crystal; symmetry; system; experimental value; theory; remark; result
NbV2Si; Ama2; -; -; GGA-PBEsol; -; Debye characteristic temperature from elastic data 444.2 K
ordered AlP0.6As0.4; I-4m2; -; -; GFN1-xTB (tight binding); -; "elastic stiffness constant C44 45.02 GPa; Poisson's ratio from the Hill-averaged bulk and shear moduli 0.286; Vickers hardness (empirical model) 5.191 GPa; longitudinal sound speed in the polycrystalline material 6.266 km s⁻¹; aggregate shear-wave velocity V_S 3.430 km s⁻¹; Debye characteristic temperature from elastic data 409.7 K"
NaLiGeF6; P312; -; -; GGA-PBEsol; -; cell volume per atom 12.2 A^3/atom
Ag3PSe4; P-43m; -; -; r²SCAN; without LO-TO splitting; highest Γ-point phonon frequency 364 cm^-1
Ag2ZnSiS3Se; Cm; -; -; GGA-PBEsol; -; ΔH_f -0.45 eV per atom
ilmenite-type ZnSnO3; -; ε_[0001] = +1.2%, uniaxial; unstrained ZnSnO3 (R-3): band gap 3.7 eV (powder, optical absorption); r2SCAN+rVV10; -; calculated E_g 2.21 eV
La2PtAl; Amm2; -; -; HSE; -; cell volume per atom 27.3 A^3/atom
TaNb3AsSb3; Pmm2; -; -; PET-OMat-S (machine-learned potential); -; cell volume per atom 20.7 A^3/atom